With HSE06 hybrid DFT, we obtain for Ba3Sr3Zn2CdGe3 (#44) a formation energy per atom of -0.40 eV per atom.

Calculations on ordered Sn0.4Ge0.6Se0.4Te0.6 (#166) with r2SCAN meta-GGA yield a formation energy per atom of -0.13 eV per atom.

With PET-OMAD-S (machine-learned potential), we obtain for the mercury beryllium sulfide Hg3BeS4 (#38) a formation energy per atom of -0.34 eV per atom.

Calculations on CsKCuBrCl6 (#131) with r2SCAN meta-GGA yield a formation energy per atom of -1.18 eV per atom.

Calculations on ordered Mg1.5Zn0.5Cu (#65) with WC (remark: doubtful: it includes the strain energy of another functional's geometry) yield a formation energy per atom of -0.06 eV per atom.

Calculations on Zr5Al3 (I4/mcm) with DFT (PBEsol) yield a formation energy per atom of -0.38 eV per atom. Measurements on Zr5Al3 (I4/mcm) find a formation enthalpy of -384 kJ/mol, or -0.4975 eV/atom (Knudsen effusion).

Calculations on the lanthanum yttrium antimonide LaY5Sb6 (#12) with MS1 (remark: doubtful: it includes the strain energy of another functional's geometry) yield a formation energy per atom of -1.25 eV per atom.

With PET-OMat-S (machine-learned potential), we obtain for Hg3Be2Se4Te (#160) a formation energy per atom of -0.24 eV per atom.

Calculations on Ti2IrPtNi2Zn2 (#115) with SOGGA yield a formation energy per atom of -0.57 eV per atom.

With r2SCAN meta-GGA, we obtain for LaYMgAl intermetallic (#99) a formation energy per atom of -0.29 eV per atom.

With MACE-MPA-0 (machine-learned potential), we obtain for Ni5SnAs2 (Immm) a formation energy per atom of -0.23 eV per atom.

Calculations on W2Ir3Ru3 intermetallic (#164) with HSE06 hybrid DFT yield a formation energy per atom of -0.35 eV per atom.

With PET-OMat-S (machine-learned potential), we obtain for Mg4Hg3S6Se (#160) a formation energy per atom of -0.84 eV per atom.

Calculations on the hafnium gallium sulfide HfGaS2 (#166) with r2SCAN+rVV10 yield a formation energy per atom of -1.21 eV per atom.

With MACE-MPA-0 (machine-learned potential), we obtain for La4RhAg2In intermetallic (#166) a formation energy per atom of -0.47 eV per atom.

Calculations on Nb10Ga7 intermetallic (#162) with r2SCAN meta-GGA yield a formation energy per atom of -0.40 eV per atom.

Calculations on ordered PbS0.25Se0.5Te0.25 (#160) (R3m order with 30% unlike pairs) with DFT-LDA (remark: doubtful: it includes the strain energy of another functional's geometry) yield a formation energy per atom of -0.50 eV per atom.

Calculations on BaNb7O9 (P4/mmm) with BEEF-vdW (remark: doubtful: it includes the strain energy of another functional's geometry) yield a formation energy per atom of -2.31 eV per atom.

Calculations on ordered VZrSe3.5Te0.5 (#6) with vdW-DF (remark: doubtful: it includes the strain energy of another functional's geometry) yield a formation energy per atom of -0.98 eV per atom.

Calculations on the zirconium tantalum carbide ZrTa5C4 (#156) with PET-OMAD-S (machine-learned potential) yield a formation energy per atom of -0.49 eV per atom.

Calculations on HfTaIr6 intermetallic (#225) with r2SCAN meta-GGA yield a formation energy per atom of -0.83 eV per atom.

Calculations on the lead tin sulfide PbSnS3 (#127) with r2SCAN meta-GGA yield a formation energy per atom of -0.37 eV per atom.

With DFT (PBEsol), we obtain for the lanthanum rhodium aluminum silicide LaRhAl4Si2 (#123) a formation energy per atom of -0.66 eV per atom.

With optB88-vdW, we obtain for PtNi3Cu2 (P-3m1) (remark: doubtful: it includes the strain energy of another functional's geometry) a formation energy per atom of -0.04 eV per atom.

Calculations on Zr2CoNiBi2 intermetallic (#115) with HSE06 hybrid DFT yield a formation energy per atom of -0.42 eV per atom.

Calculations on Pd3Au2Sn3 (R-3m) with r2SCAN meta-GGA yield a formation energy per atom of -0.16 eV per atom.

Calculations on TaAu3Ni intermetallic (#15) with N12 (remark: doubtful: it includes the strain energy of another functional's geometry) yield a formation energy per atom of -0.02 eV per atom.

Calculations on the niobium nickel silicide NbNiSi (#129) with r2SCAN meta-GGA yield a formation energy per atom of -0.73 eV per atom.

With HSE06 hybrid DFT, we obtain for AgCuHgSnSe4 (#40) (remark: doubtful: it includes the strain energy of another functional's geometry) a formation energy per atom of -0.29 eV per atom.

Calculations on the vanadium germanide V5Ge (#65) with DFT-LDA (remark: doubtful: it includes the strain energy of another functional's geometry) yield a formation energy per atom of -0.19 eV per atom.

With PET-OMat-S (machine-learned potential), we obtain for ordered PbGeS0.5Se1.5 (#65) a formation energy per atom of -0.32 eV per atom.

Calculations on the vanadium gold aluminum silicide V4AuAlSi2 (#187) with OFR2 yield a formation energy per atom of 0.12 eV per atom.